Computed values

| Formula | Symmetry | System | Functional | Volume [Å³/atom] | measured |
|---|---|---|---|---|---|
| LaYO3 | P3m1 | at 2.5 GPa | PET-MAD-S 1.6 (machine-learned potential) | 14.7 | - |
| Sr2ZrRuO6 | C2/m | - | MACE-MPA-0 (machine-learned potential) | 13.5 | - |
| Mo3Sb7 | Im-3m | +1% uniaxial strain along [111] | DFT-PBEsol | 21.8 | - |
| SnO2 | P-3m1 | - | PBE+D3 | 14.0 | SnO2 (P42/mnm): volume 11.97 Å³/atom (diffraction) |
| MgNi4S6 | R-3 | -0.5% uniaxial strain along [0001] | PET-OMAD-S (machine-learned potential) | 14.2 | - |
| Nb2Mo | Fmmm | - | DFT-PBEsol | 16.7 | - |
| Ru3Si | Fm-3m | - | DFT-PBEsol | 13.3 | - |
| rhombohedral tantalum niobium carbide TaNbC2 | R-3m | - | PET-MAD-S 1.6 (machine-learned potential) | 11.2 | - |
| trigonal lithium aluminum disulfide | P3m1 | - | DFT-PBE | 20.6 | - |
| trigonal Na2Li2TeSe3 | P3m1 | external pressure of 0.5 GPa | PBE+D3(BJ) | 22.5 | - |
| monoclinic MgGeO2 | C2/m | external pressure of 10 GPa | rev-vdW-DF2 | 10.9 | - |
| monoclinic potassium sodium chromium selenide KNaCr2Se4 | C2/m | ferromagnetic configuration | vdW-DF-cx | 22.0 | - |
| rhombohedral Pb2SSe | R-3m | ε_biax = +4.5% in the (0001) plane | PET-MAD-S 1.6 (machine-learned potential) | 29.2 | - |
| orthorhombic In3PAs2 | C2221 | - | GFN1-xTB (tight binding) | 27.5 | - |
| hexagonal niobium monophosphide | P63/mmc | - | DFT-PBEsol | 15.5 | - |
| β-TaNO | P21/c | - | MACE-MPA-0 (machine-learned potential) | 10.9 | volume 10.66 Å³/atom (diffraction) |